DFT results

Q: What does PBEsol give for KTaO3 (space group Pm-3m)?
A: The calculated direct gap E_g,dir is 2.705 eV.
When it is measured, the smallest direct gap is 4.15 eV (295 K, spectroscopic ellipsometry).

Q: What does HSE06 give for MnFe2Co3 (space group P4/mmm) (+1.2% (110) biaxial strain)?
A: The electronic density of states near the Fermi level (within about 0.2 eV) is 0.250 states/eV per atom, the near-E_F spin polarization is -18.95 %, the maximum atom-resolved spin moment is 3.718 Bohr magnetons, the strain energy E_s is 3.642 meV/atom and the average in-plane stress (tensile positive) is 3.929 GPa.

Q: What does r2SCAN give for MgSn2HgS4 (space group P2/m) (remark: without LO-TO splitting)?
A: The highest Γ-point phonon frequency is 253 cm⁻¹.

Task: estimate the PBEsol result for L10 MnPd (space group P4/mmm) (-0.75% uniaxial strain along [110]).
Answer: mean atomic volume 14.2 Å³ per atom
Experimentally, unstrained MnPd (P4/mmm) has a volume of 14.84 Å³/atom (diffraction).

Task: estimate the PET-MAD-S 1.6 (machine-learned potential) result for Rb2Li4PSb (space group Pmm2).
Answer: bulk modulus 18 GPa

Q: What does r2SCAN give for TlZnRhI6 (space group P312)?
A: The calculated direct gap E_g,dir is 1.449 eV.

Q: What does r2SCAN give for Zr2CuH2 (space group I4/mmm) (lattice parameters set to Zr2PdH2 values)?
A: The electronic density of states near the Fermi level (within about 0.2 eV) is 0.650 states/eV per atom, the isotropically averaged Drude plasma energy is 4.066 eV, the Drude ħω_p (ab-plane component) is 4.156 eV, the c-axis Drude plasma frequency is 3.879 eV, the ⟨ρλ⟩ (orientational average) is 10.91 10⁻¹⁶ Ω m² and the ab-plane ρ × λ is 10.10 10⁻¹⁶ Ω m².

Task: estimate the CHGNet 0.3.0 (machine-learned potential) result for Zn4O3S (space group I-42m) (P = 4 GPa).
Answer: mean atomic volume 13.7 Å³ per atom

Q: What does PBEsol give for MoNiCuAl (space group F-43m) (remark: without LO-TO splitting)?
A: The highest Γ-point phonon frequency is 290 cm⁻¹.

Task: estimate the r2SCAN result for MgTi2Ta (space group Cmmm).
Answer: mean atomic volume 18.5 Å³ per atom

Task: estimate the PET-OMat-S (machine-learned potential) result for Zr5In3 (space group Cmmm).
Answer: mean atomic volume 22.5 Å³ per atom

Task: estimate the MACE-MPA-0 (machine-learned potential) result for Mg2Ti4CN (space group P-3m1) (remark: without LO-TO splitting).
Answer: highest Γ-point phonon frequency 552 cm⁻¹